First-principles data

delafossite PdCoO2, (11-20)-oriented surface, film 5.7 angstroms in thickness by GGA-PBE → workfunction 4.80 eV; vs measured: PdCoO2 (R-3m): work function = 7.8 eV (single crystal, (0001) face, scanning tunnelling microscopy)
Ge5Si [Cm], neutral Ge_Si center, in-plane biaxial strain of +1.5%, (11-20) orientation (pseudocubic {110}), 24-atom simulation cell by GGA-PBE → average displacement of first-nearest-neighbor atoms away from the defect site 0.038 Å, greatest distance moved by any host atom 0.045 Å
MnP-type nickel monosilicide, (001)-oriented surface, film 5.6 angstroms in thickness by r2SCAN+rVV10 → density of states within about 0.2 eV of the Fermi energy 0.630 states/eV per atom
LaMn2Si2 [I4/mmm] by PET-OMat-S (machine-learned potential) → volume per atom 17.1 Å^3/atom; vs measured: volume = 18.03 Å³/atom (diffraction)